When BaCaZr2O6 (P4/mmm) is calculated with PBEsol, the calculated direct gap E_g,dir is 3.216 eV. When unstrained Sc2O3 (cubic, Ia-3) is measured, the band gap is 6.0 eV. When scandium oxide (R3m) (+1% uniaxial strain parallel to [1-100]) is calculated with PBEsol, the calculated direct gap E_g,dir is 3.547 eV. When an isolated sheet of GeSnS2Se2 is calculated with HSE06, the calculated direct gap E_g,dir is 1.370 eV. In experiments on Ga4InN5 (alloy, P63mc), the band gap is 2.66 eV (film, 45 nm, band-edge photoluminescence peak). When Ga4InN5 (R-3m) is calculated with LAK, the calculated direct gap E_g,dir is 1.890 eV.